DFT results

When bulk GeI2 (P-3m1) is measured, the band gap is 2.59 eV (optical measurement).
Q: What does DFT (PBEsol) give for a two-dimensional structure of 1T-germanium diiodide (2 ML)?
A: The theoretical band gap is 1.98 eV.

Task: estimate the SevenNet-0 (machine-learned potential) result for MnFeGaAs(001) surface (space group P2₁, No. 4) (14.0 Å slab).
Answer: surface energy 0.89 J/m²

Q: What does r2SCAN meta-GGA give for a neutral silicon monovacancy (V_Si) (site 4 of 7) in ordered Sn₀.₁₂₅Si₀.₈₇₅C (space group Pm, No. 6) (32 atoms/cell) (remark: doubtful: the moment doesn't fit the electron count, so bands are partly filled on this k-mesh)?
A: The net spin moment of the cell is 1.01 μB and the largest spin moment on one atom is 0.386 μB.

Task: estimate the SevenNet-0+D3(BJ) (machine-learned potential) result for Sc₂GaAlO₆ (space group R3, No. 146).
Answer: bulk modulus 186 GPa

Task: estimate the PBEsol+D3(BJ) result for a two-dimensional structure of BiSbSeTe₂ (space group P2₁/m, No. 11) (3 ML).
Answer: electron affinity 4.60 eV

Task: estimate the DFT (PBE) result for an iron-on-zinc substitution (Fe_Zn) (site 2 of 2) in ordered Mg₀.₂₅Zn₀.₇₅O (space group I-42m, No. 121) (1 in every 12 substituted).
Answer: lattice constant a 4.634 Å, lattice constant c 9.208 Å, mean distance from the doped site to its 4 nearest neighbours 1.987 Å and change in volume per atom 0.237 %

Q: What does PET-OMat-S+D3(BJ) (machine-learned potential) give for Al3In5P2As2Sb4 (space group Cm)?
A: The bulk modulus is 54 GPa.

Q: What does DFT (PBE) give for half-Heusler yttrium platinum bismuthide?
A: The volume is 25.5 Å³ per atom.

Q: What does DFT-LDA give for Zn₅CdW₂N₈ (space group P1, No. 1)?
A: The mean electron effective mass is 0.81 electron masses.

In the lab, AgInSe2 (I-42d) shows a volume of 27.27 Å³/atom (diffraction).
Q: What does DFT (PBE) give for chalcopyrite silver indium diselenide?
A: The volume is 29.0 Å³ per atom.

Task: estimate the DFT (PBEsol) result for PbGeBi₂Te₅ (space group P1, No. 1).
Answer: hole mass (harmonic mean over directions) 0.190 m_e

Task: estimate the r2SCAN meta-GGA result for InGaAl₂Se₆ (space group R3, No. 146).
Answer: lattice constant a 6.559 Å and lattice constant c 17.70 Å

Task: estimate the DFT (PBEsol) result for a fluorine-on-oxygen substitution (F_O) (next to 1 Ge, 1 Mg and 2 Zn) in MgZnGeO₄ (space group Imma, No. 74) (1 in every 16 substituted).
Answer: lattice constant a 5.932 Å, lattice constant b 5.956 Å, lattice constant c 8.556 Å, mean distance from the doped site to its 4 nearest neighbours 2.188 Å and change in volume per atom 2.278 %

Task: estimate the rev-vdW-DF2 result for Te substituting for Br in TiOBr (space group Pmmn) (12.5% Te).
Answer: density of states within about 0.4 eV of the Fermi level 0.563 states/eV per atom

Task: estimate the DFT-LDA result for a neutral platinum monovacancy (V_Pt) in PtCu₄ (space group Immm, No. 71) (Cu-rich limit, 35-atom supercell) (remark: doubtful: it includes the strain energy of another functional's geometry).
Answer: formation energy 1.85 eV

Task: estimate the PET-OMat-S (machine-learned potential) result for ordered In₀.₈Ga₀.₂P (space group Imm2, No. 44).
Answer: shear modulus (Hill average) 33.58 GPa, Young's modulus (Hill average) 85.13 GPa, Poisson's ratio (Hill average) 0.268, Vickers hardness (empirical estimate) 5.070 GPa, longitudinal speed of sound in a polycrystal 4.850 km/s and transverse speed of sound in a polycrystal 2.732 km/s